Computed values

Formula  Space group  Case  Functional  Remark  Result  experiment
NaHoO2  #166  -  r2SCAN0  -  net magnetization 1.00 Bohr magnetons per atom  -
MnAl2  P4/mmm  spins parallel  DFT (PBEsol)  doubtful  largest on-site spin moment 1.143 Bohr magnetons  -
TaCo4Si5  P4/mmm  -  HISS  -  DOS within ~0.2 eV of E_F 0.264 states/eV per atom  -
GaAl5P5As  #156  -2.4% isotropic strain within the (0001) plane  DFT (LDA)  -  computed VBM–CBM gap 0.85 eV  -
Al4CO4  #36  -  DFT (r2SCAN)  -  computed direct band gap 4.501 eV  -
MnRu2As  #123  up-up-down spin configuration  DFT (PBEsol)  -  avg. NN distance r_NN 2.585 Å  -
MoRh3Pt4  #139  -  DFT (PBEsol)  -  ΔH_f -0.16 eV per atom  -
MnCo2Ge  #225  -  hybrid DFT (HSE06)  -  net magnetization 1.33 Bohr magnetons per atom  saturation moment per atom 1.232 μB
V2Nb2S5Se3  #6  antiferromagnetic order between adjacent (001) planes  SOGGA11  -  DOS within ~0.4 eV of E_F 0.618 states/eV per atom; spin polarization around the Fermi energy 4.01 %; largest on-site spin moment 0.462 Bohr magnetons  -
Sr2ZnN2O8  C2/m  -  DFT (r2SCAN)  -  directionally averaged hole effective mass (harmonic mean) 1.515 m₀  -
La2Pt8NiPd  #191  -2% isotropic strain within the (10-10) plane  hybrid DFT (HSE06)  -  DOS within ~0.4 eV of E_F 0.529 states/eV per atom  -
Sb6MoO12  R-3  -  DFT (PBEsol)  -  lowest q = 0 optical phonon frequency ν_opt (minus sign if imaginary) 64.93 cm⁻¹; mean clamped-ion dielectric constant 6.714; directionally averaged long-wavelength refractive index 2.591  -